DFT results

- Sc2As (space group P4/nmm), (001) surface, 7.4 Å film: r2SCAN meta-GGA surface energy 1.1 J m⁻²
- Ta2BSe2, Te_Se in a sheet, 1 out of 14: GGA-PBEsol DOS near E_F (about ±0.4 eV) 0.372 states/eV per atom
- Nb2TaV2C5 (space group C2/m), neutral Vac_V, cell size N_atoms = 30: HSE06 hybrid DFT DOS near E_F (about ±0.4 eV) 0.256 states/eV per atom
- SnRuMn2 (space group F-43m), (1 1 0) face, 8.6 Å thick film: DFT-LDA (remark: doubtful) net magnetic moment μ 0.9 μ_B/atom
- Pt3V (space group Pm-3m), Zr_Pt, 1 out of 24: GGA-PBEsol ΔE_sub -0.6 eV
- lead metastannate (space group R-3c), (11-20) face, 5.8 Å thick film: HISS computed band gap E_g 5.2 eV [lab value: bulk PbSnO3 (Fd-3m): band gap 2.8 eV (powder, UV-vis diffuse reflectance)]
- CoWTi2 (space group P4/mmm): GGA-PBEsol DOS near E_F (about ±0.4 eV) 0.892 states/eV per atom, largest local spin magnetic moment μ_spin 0.000 μ_B
- minium (red lead), Cd_Pb (6-fold site), 1 out of 12: r2SCAN+rVV10 ΔE_sub 2.1 eV
- ilmenite-type cadmium metastannate: HSE06 hybrid DFT computed largest energy gap near the Fermi level 2.793 eV, computed HOMO-LUMO gap 2.793 eV [lab value: band gap 3.07 eV (ilmenite)]
- CoSrGe2O6 (space group C2/c), (0 0 1) face, 7.9 Å thick film: HSE06 hybrid DFT surface energy 0.8 J m⁻²
- Pt2Mo (space group Cmcm): r2SCAN meta-GGA DOS near E_F (about ±0.4 eV) 0.549 states/eV per atom
- V3Ru4Zn (space group R-3m), (11-20) surface, 10.5 Å film: GGA-PBEsol vacuum work function 4.9 eV